DFT results

Formula  Space group  measured  Functional  Cell volume per atom [Å3/atom]
CaCu3Ge4O12  Im-3  -  B3LYP  9.7
NbCl4  C2/m  volume = 24.57 Å³/atom (diffraction)  r2SCAN+D3(BJ)  24.2